1. Cd4BeTe5 (I-4, #82): G0W0@r²SCAN theoretical QP gap at the G0W0 level 2.23 eV
2. Ga2SiTe (I-42d, #122): G0W0@r²SCAN theoretical QP gap at the G0W0 level 1.57 eV
3. ZnIn2GeN4 (I-42m, #121): G0W0@r²SCAN theoretical QP gap at the G0W0 level 1.52 eV
4. Bi3AlO6 (Cmc21, #36): G0W0@r²SCAN theoretical QP gap at the G0W0 level 3.79 eV
5. BiNbO4 (I41/a, #88): G0W0@r²SCAN theoretical QP gap at the G0W0 level 4.27 eV [experiment: BiNbO4 (phase not stated): band gap 3.5 eV]
6. Mg3MoO6 (R-3): G0W0@r²SCAN theoretical QP gap at the G0W0 level 4.40 eV
7. SrSi6N8 (Imm2, #44): G0W0@r²SCAN theoretical QP gap at the G0W0 level 5.24 eV [experiment: band gap 3.6 eV (powder, diffuse reflectance edge)]
8. Y2(CN2)3 (R-3c, #167): G0W0@r²SCAN theoretical QP gap at the G0W0 level 6.34 eV